Simulation summary

compound & space group & case & theory & remark & result & measured \\
\hline
Co6MnO8 & R-3m & - & PBE+U & - & total magnetic moment per atom 0.20 μ_B/atom & - \\
Li6CuZn & P-6m2 & - & r²SCAN & doubtful: the cell may not be fully relaxed & crystal density 2.257 g/cc; mean NN distance 2.725 Å; unit-cell parameter a 5.643 Å; lattice parameter c 4.549 Å; avg. NN distance at the Zn site (12 neighbors) 2.795 Å & - \\
ZrMoN$_{2}$ & #166 & - & PET-OMat-S (machine-learned potential) & - & V/N 11.0 Å³/atom & - \\
RbBr & F-43m & - & GGA-PBE & - & theoretical VBM–CBM gap 4.13 eV & RbBr (rocksalt, Fm-3m): band gap = 7.4 eV \\
zircon-type HfSiO$_{4}$ & - & +3.6% strain along [100], no Poisson relaxation & GGA-PBEsol & - & harmonic mean of the directional hole effective masses 2.295 m₀ & - \\
NaVO$_{2}$ & #12 & +1% (001) biaxial strain & GGA-PBEsol & - & DOS within ~0.4 eV of E$_{F}$ 0.573 states/eV per atom; maximum site-projected spin moment 1.527 Bohr magnetons; strain energy 1.490 meV per atom; mean in-plane stress σ$_{∥}$ (positive = tensile) 2.603 GPa & unstrained NaVO2 (C2/m): ordered moment = 0.98 μB (powder, for V) \\
In$_{2}$NP & #160 & - & GGA-PBEsol & - & E$_{form}$ 0.06 eV per atom & - \\
ordered Cd$_{0.25}$Zn$_{0.75}$S$_{0.5}$Se$_{0.5}$ & #160 & -1.2% (11-20) biaxial strain & MACE-MPA-0 (machine-learned potential) & - & strain energy 2.241 meV per atom; mean in-plane stress σ$_{∥}$ (positive = tensile) -1.281 GPa & - \\